First-principles data

ordered W$_{0.375}$Mo$_{0.625}$N in Cm, +3% biaxial strain in the (001) plane | r2SCAN | DOS near E$_F$ (about ±0.4 eV): 0.336 states/eV per atom
calcite-type GaBO$_3$, +2% biaxial strain in the (10-10) plane | r2SCAN | energy relative to the unstrained structure: 8.106 meV/atom | average in-plane stress (tensile positive): 7.292 GPa
Mg$_{14}$ZnAl in Amm2 | PET-OMat-S (machine-learned potential) | ΔH$_f$: 0.00 eV per atom
Pb3HfZrTiO9 in P3m1 | PBE0 | theoretical electronic band gap: 4.80 eV
α-MoSi$_2$, at 12 GPa | PBE | DOS near E$_F$ (about ±0.2 eV): 0.084 states/eV per atom
InAl2N3 in P3m1 | PBEsol | mean atomic volume: 12.1 Å³/atom
defect chalcopyrite ZnIn$_2$Se$_4$, +1% biaxial strain in the (001) plane | PBEsol | energy relative to the unstrained structure: 0.812 meV/atom | average in-plane stress (tensile positive): 0.482 GPa
Y$_2$AlSi$_2$ in Immm, +4.5% uniaxial strain along [010] | PBEsol | mean atomic volume: 20.3 Å³/atom [lab value: unstrained Y2AlSi2 (Immm): volume 20.17 Å³/atom (diffraction)]
In$_2$Si$_2$O$_7$ in C2/m | TPSS (remark: doubtful: it includes the strain energy of another functional's geometry) | ΔH$_f$: -2.32 eV per atom
ZrSi in Pnma, on the lattice of IrSi | PBEsol | DOS near E$_F$ (about ±0.4 eV): 0.757 states/eV per atom
YNi$_2$B$_2$C in I4/mmm, +3% biaxial strain in the (110) plane | PBEsol | lattice strain Δd/d$_0$ of the (110) planes: -1.618 %
Tl$_3$ClBr$_2$ in P$\bar{6}$m2, -2.4% biaxial strain in the (0001) plane | rSCAN (remark: doubtful) | CBM effective mass: 0.47 m_e
SnSb$_2$Te$_4$ in I$\bar{4}$m2 | PBEsol | density: 6.405 g/cm^3 | mean NN distance: 3.032 Å | a-axis lattice constant: 6.100 Å | c-axis length: 12.16 Å | mean Sn-site bond distance (CN = 6): 3.056 Å [lab value: SnSb2Te4 (trigonal, R-3m): density 6.493 g/cm³ (calculated from lattice parameters)]
PbCuTe$_2$ in P4/mmm | PBE | mean atomic volume: 28.7 Å³/atom
ordered Ir$_2$Ge$_{0.5}$Si$_{0.5}$ in R$\bar{3}$m | PBEsol | density: 15.95 g/cm^3 | mean NN distance: 2.425 Å | a-axis lattice constant: 3.993 Å | c-axis length: 19.67 Å | mean Ir-site bond distance (CN = 10): 2.678 Å
ordered Ta$_{0.5}$Nb$_{0.5}$N in C2/m, +1.5% biaxial strain in the (001) plane | rSCAN | DOS near E$_F$ (about ±0.2 eV): 0.165 states/eV per atom